CH4N2Se in P4/nmm, at 2 GPa; G0W0+BSE; electron–hole binding energy of the lowest direct excitonic state 1.706 eV; RI at 589 nm (incl. excitons) 1.819
RuCoAl in No. 63; WC; DOS within ~0.2 eV of E_F 0.932 states/eV per atom; DOS spin polarization near E_F -14.09 %; largest atomic spin magnetic moment 1.509 μ_B
ordered Sn2.5Si0.5C2 in No. 8, at 4 GPa; DFT-PBEsol; DOS within ~0.2 eV of E_F 0.330 states/eV per atom
TiMo2Si3C6 in No. 156; revTPSS; DOS within ~0.4 eV of E_F 0.321 states/eV per atom
W8Zn in No. 139; DFT-r2SCAN (remark: doubtful: it includes the strain energy of another functional's geometry); heat of formation 0.17 eV atom⁻¹
Hf4TiS5Se5 in P3m1, +2% biaxial strain in the (0001) plane, other dimensions held; HSE06+D3(BJ); calculated minimum direct energy gap 0.943 eV
CdHgSeTe in Pmm2; WC (remark: without LO-TO splitting); top zone-centre optical mode 180 cm⁻¹
AlN in Fm-3m, -3% uniaxial strain along [110], other dimensions held; DFT-PBEsol; calculated minimum direct energy gap 5.858 eV; vs measured: AlN (F-43m): smallest direct gap 5.93 eV (film, spectroscopic ellipsometry)
ZrIr in No. 123; DFT-r2SCAN; calculated bandgap 0.00 eV
TaPtSe2Te2 in No. 164; r2SCAN+rVV10; incompressibility 40 GPa
Nb2SnReSe8 in No. 8, uniaxially strained by +1.5% along [010]; r2SCAN+rVV10; strain energy 1.634 meV atom⁻¹; uniaxial stress σ (positive in tension) 1.548 GPa
ordered KTa0.5Nb0.5O3 in No. 8; TASK (remark: doubtful); hole effective mass (harmonic mean over directions) 1.688 m0
Hf4Zn2Cd5 in No. 10, using the Hf4Zn2In5 cell parameters; DFT-r2SCAN; DOS within ~0.4 eV of E_F 0.751 states/eV per atom
copper(I) tetracyanoborate in No. 215, (110) plane strained biaxially by +1%; DFT-r2SCAN; calculated bandgap 3.40 eV
ruthenium tetraoxide in No. 15; r2SCAN+D3(BJ) (remark: doubtful); hole effective mass (harmonic mean over directions) 4.444 m0
ordered In0.625Ga0.375Te0.5Se0.5 in No. 156, at 6 GPa; rev-vdW-DF2; V/N 26.7 A^3/atom
ordered Hg0.5Cd0.5S0.75Te0.25 in No. 8; TM; calculated bandgap 0.00 eV
TaCo3 in No. 194; DFT (LDA) (remark: doubtful: it includes the strain energy of another functional's geometry); heat of formation -0.32 eV atom⁻¹
Ta2WSiC4 in No. 156, (0001) plane strained biaxially by +2.25%; DFT-PBEsol; DOS within ~0.2 eV of E_F 0.511 states/eV per atom; strain energy 10.81 meV atom⁻¹; mean biaxial stress (tension positive) 5.917 GPa
Pd3Ni2AgIn2 in No. 160; optB88-vdW (remark: doubtful: it includes the strain energy of another functional's geometry); heat of formation -0.17 eV atom⁻¹
MgZrPd2 in Fm-3m; DFT (LDA); incompressibility 147 GPa
NbRh3B in Pm-3m; DFT-r2SCAN; heat of formation -0.29 eV atom⁻¹
carbon bisulfide in No. 136; vdW-DF (remark: doubtful); hole effective mass (harmonic mean over directions) 0.985 m0
Ti3MoAl2 in No. 164, uniaxially strained by +1.5% along [0001]; EAM (force field); V/N 17.8 A^3/atom
ordered PbMg0.5Zn0.5Se2 in No. 6; DFT-PBEsol; V/N 29.8 A^3/atom
Ti3Ru in No. 225, at 7.5 GPa; PET-OMat-S (machine-learned potential); V/N 14.9 A^3/atom
Co2PdNi9 in No. 123; EAM (force field); wavenumber of the lowest-lying optical phonon at the Brillouin zone centre (negative if imaginary) 99.17 cm⁻¹
RbK4LiAs2 in R-3m; DFT-PBEsol; calculated minimum direct energy gap 0.709 eV
C3H5NTe2 in No. 2, using the C3H5NSe2 cell parameters; HSE06+D3(BJ); calculated minimum direct energy gap 2.278 eV
GaNi2Al in Fm-3m; DFT-r2SCAN; ρ 7.528 g/cc; nearest-neighbor distance averaged over all atoms 2.484 Å; unit-cell parameter a 5.738 Å; mean distance between the gallium site and the 8 closest atoms 2.484 Å
Zr4Ni5Pt3Sn4 in No. 215; vdW-DF2; heat of formation -0.47 eV atom⁻¹
Ru3Ni in Pmm2; DFT-PBEsol; wavenumber of the lowest-lying optical phonon at the Brillouin zone centre (negative if imaginary) 140.4 cm⁻¹